Simulation summary

Formula, Space group, Case, Theory, Remark, Ionisation energy [eV], lab value
anatase hafnium(IV) oxide, -, "(110) facet, 7.0 Å film", GGA-PBEsol, -, 5.93, -
In2GaAl2P5, R3m, "(11-20) surface, 6.0 Å film", r²SCAN0+D4, -, 6.39, -
Al₂AsSb, "R3m, No. 160", "(112̄0) facet, 10.4 Å film", HSE, -, 5.40, -
sinoite (disilicon dinitride oxide), -, "(110) facet, 9.4 Å film", PBE0, -, 8.01, -
AlGaInP₃, "Imm2, No. 44", "(010) facet, 8.0 Å film", GGA-PBE, -, 5.37, -
lanthanum yttriate, "P2₁/m, No. 11", "(010) facet, 5.6 Å film", HSE06@PBE, -, 4.93, -
TiPtSi, F-43m, "(110) surface, 8.3 Å film", GGA-PBE, -, 4.18, -
NiO₄Pt, "P2/m, No. 10", "2D form, 2 layers", r²SCAN+rVV10, -, 7.70, -
6H-CdI2, P-3m1, "sheet, 4 layers", vdW-DF, -, 6.56, -
H₆Na₂O₆Sn, "R3̄, No. 148", "2D form, 2 layers", PBE0@PBE, -, 7.62, -
chalcopyrite-type zinc tin diphosphide, -, "(110) facet, 4.0 Å film", vdW-DF-cx, -, 5.30, ZnSnP2 (I-42d): ionisation energy 5.2 eV
BiSb3S3Te3, -, sheet, GGA-PBE, doubtful, 4.98, -
GeSi, "R3m, No. 160", "(112̄0) facet, 6.0 Å film, hydrogen-capped", GGA-PBE, -, 4.75, -
InN, -, "(10-10) film, about 12 Å thick, with Sc for the outermost In", GGA-PBE, -, 3.60, -
Pb₂SSe, "R3̄m, No. 166", "(112̄0) facet, 4.2 Å film", GGA-PBEsol, -, 4.82, -
hafnium(IV) sulfide, -, 2D form, HSE, -, 6.88, -
AgI₄In, "P2/m, No. 10", "2D form, 2 layers", PBE+D3, -, 5.56, -
Mo₂S₅Se₃W₂, -, "Se-site I (I_{Se}) (site 2 of 3) in a sheet, 16.7% I", GGA-PBEsol, doubtful, 3.91, -
HgSe₂Zn, "P6₃mc, No. 186", "(101̄0) facet, 3.7 Å film", GGA-PBE, -, 5.45, -
Pt₂S₃Se₃Sn, -, 2D form, GGA-PBE, doubtful, 5.65, -
Cs₄F₅Rb, "C2/m, No. 12", "(010) facet, 4.3 Å film", HSE06@PBE, -, 7.02, -
GeO₄Si, "P2₁2₁2, No. 18", "(010) facet, 9.4 Å film", GGA-PBE, -, 7.39, -
O₄SiSn, "C222₁, No. 20", "(110) facet, 15.3 Å film", PBE+D3, -, 8.52, -
MgO₃Zn₂, "Imm2, No. 44", "(010) facet, 4.9 Å film", GGA-PBE, -, 5.86, -